Calculated properties

Within r2SCAN, CuAg<sub>2</sub>NiO<sub>4</sub> (P2/m) ((001) plane strained biaxially by -1%) is found to have a volume per atom of 11 Å³ per atom.

Within EAM (force field), Ni<sub>5</sub>CoFe<sub>6</sub> (P2/m) is found to have a volume per atom of 11 Å³ per atom.

V<sub>2</sub>U (Fd-3m) was studied in r2SCAN, where its volume per atom equals 16 Å³ per atom.

Within HSE06+D3, TiHf<sub>2</sub>S<sub>4</sub>Se<sub>2</sub> (P3m1) is found to have a volume per atom of 23 Å³ per atom.

Al<sub>2</sub>Fe<sub>9</sub>Si (P-3m1) was studied in r2SCAN, where its volume per atom equals 12 Å³ per atom.

Within GFN1-xTB (tight binding), TaNb<sub>11</sub> (Cmmm) (under an applied pressure of 6 GPa) is found to have a volume per atom of 18 Å³ per atom.

Within r2SCAN+D3(BJ)-ATM, NbMoC2 (P-6m2) is found to have a volume per atom of 11 Å³ per atom.

Within MACE-MPA-0 (machine-learned potential), α-Cu<sub>2</sub>BaSe<sub>2</sub> ((001) plane strained biaxially by +2.4%) is found to have a volume per atom of 23 Å³ per atom. Measurements on unstrained Cu2BaSe2 (Pnma) find a volume of 21.75 Å³/atom (diffraction).

NiPdFe (C2/m) was studied in r2SCAN, where its volume per atom equals 13 Å³ per atom.

Within MACE-MPA-0 (machine-learned potential), Fe<sub>7</sub>Rh (Fm-3m) is found to have a volume per atom of 12 Å³ per atom.

Hf<sub>3</sub>SiO<sub>8</sub> (I-42m) was studied in vdW-DF2, where its volume per atom equals 11 Å³ per atom.

Within mBEEF, Sn4Se3Te (Cmmm) is found to have a volume per atom of 28 Å³ per atom.

Within SevenNet-0 (machine-learned potential), Au<sub>5</sub>Ir (Cmmm) is found to have a volume per atom of 17 Å³ per atom.

CdCsP<sub>3</sub>O<sub>6</sub> (R3) was studied in MACE-MPA-0 (machine-learned potential), where its volume per atom equals 19 Å³ per atom.

Within PBEsol+U, InFeLa<sub>3</sub> (Pm-3m) is found to have a volume per atom of 28 Å³ per atom.

ordered GaP<sub>0.75</sub>Sb<sub>0.25</sub> (I-42m) was studied in PBEsol, where its volume per atom equals 22 Å³ per atom.

InAl4PSb4 (I-4) (at 0.5 GPa) was studied in r2SCAN, where its volume per atom equals 28 Å³ per atom.

Within PBEsol, Sc2TiC3 (P-3m1) is found to have a volume per atom of 12 Å³ per atom.

NbMoW5 (Cm) (+1.5% biaxial strain in the (001) plane) was studied in MACE-MPA-0 (machine-learned potential), where its volume per atom equals 17 Å³ per atom.

Sn<sub>3</sub>AgAu<sub>4</sub>Sr<sub>2</sub> (P-4m2) ((001) plane strained biaxially by -1%) was studied in HSE06, where its volume per atom equals 25 Å³ per atom.

SnNiAg<sub>2</sub>S<sub>4</sub> (I-4) was studied in PBEsol, where its volume per atom equals 21 Å³ per atom.

Within SevenNet-0 (machine-learned potential), Al<sub>2</sub>GaP<sub>3</sub> (Cc) is found to have a volume per atom of 21 Å³ per atom.

CSe<sub>2</sub> (P4<sub>2</sub>/mnm) (under an applied pressure of 1.5 GPa) was studied in rVV10, where its volume per atom equals 26 Å³ per atom.

Within PET-OMAD-S (machine-learned potential), RuCrV<sub>2</sub>N<sub>4</sub> (P3m1) is found to have a volume per atom of 9 Å³ per atom.

Within GFN1-xTB (tight binding), Ga4AlP2As3 (Imm2) is found to have a volume per atom of 23 Å³ per atom.

Within r2SCAN, Cu<sub>2</sub>MgBaP<sub>2</sub> (P-3m1) ((10-10) plane strained biaxially by -1.5%) is found to have a volume per atom of 18 Å³ per atom.

A15 RhCr<sub>3</sub> ((001) plane strained biaxially by +0.5%) was studied in HISS, where its volume per atom equals 12 Å³ per atom.

Within PBEsol, Sc6CrIr5 (Immm) (at 3 GPa) is found to have a volume per atom of 16 Å³ per atom.

Pb<sub>2</sub>SrTe<sub>3</sub> (P-3m1) was studied in OFR2, where its volume per atom equals 35 Å³ per atom.

monoclinic NiCo2Se4 (C2/m) was studied in BEEF-vdW, where its volume per atom equals 17 Å³ per atom.

Within r2SCAN, PdPtCo<sub>2</sub> (P4/mmm) is found to have a volume per atom of 13 Å³ per atom.

BePbS<sub>2</sub> (R-3m) (under an applied pressure of 1.5 GPa) was studied in SevenNet-l3i5 (machine-learned potential), where its volume per atom equals 18 Å³ per atom.